Within r²SCANh, of the electrons alone, at long wavelengths, ZnInGaO4 (R3m) is found to have a linear birefringence of 0.017 and a refractive index n of 1.959.

γ-CuTi was studied in phonons alone in r²SCAN, at 300 K, where its r2SCAN electron mean free path at room temperature, including any spin-orbit correction equals 6.3 nm and its phonon contribution to the electrical resistivity at room temperature at the r2SCAN level, with any spin-orbit coupling (SOC) correction included equals 18.57 uOhm cm.

monoclinic MoSc$_{3}$N$_{4}$ (P2/c) was studied in HSE, where its computed lowest direct bandgap equals 1.46 eV.

Within GGA-PBEsol, tetragonal CoFe$_{4}$ (I4/mmm) is found to have a mean current spin polarization ⟨P⟩ (e-ph scattering only) of 50 %, a largest phonon-limited transport spin polarisation along any direction of 57 %, a magnitude of the mean spin polarization P of the phonon-limited conductivity of 50 % and an electrical resistivity due to phonon scattering at room temperature along the least resistive direction of 6.84 uOhm cm.

Measurements on As4S4 (C2/c) find a formation enthalpy of -33.6 kJ/mol for AsS (at 298 K, by fluorine bomb calorimetry). Within r²SCAN+rVV10, monoclinic arsenic(II) sulfide (C2/c) is found to have an E$_{form}$ of -0.16 eV per atom.

orthorhombic PtGeS (Pca2$_{1}$) was studied in r²SCAN+rVV10 with the gap of HSE06, with independent particles, where its 193 nm k value of the film equals 2.16 and its film n at 193 nm equals 1.97.

Within r²SCAN, the (110) surface of Nb2V3Si4 (P21/c) is found to have a specific surface energy of 2.16 J m⁻².

Within r²SCAN+DMFT at 600 K with a fixed double counting and no 4f levels on trivalent Ce, CeFe2Ga8 (Pbam) is found to have an α$_{DMFT}$(λ = 5000 nm) of 19.4 per μm, a PM-phase bandgap E$_{g}$ in the DMFT calculation of optical spectra of 0.0 eV, a DMFT optical spectral weight below 0.5 eV relative to band theory of 95 %, a reflectance at a wavelength of 5000 nm from dynamical mean-field theory of 77 % and a flat-surface solar absorptivity calculated by DMFT of 39.8 %.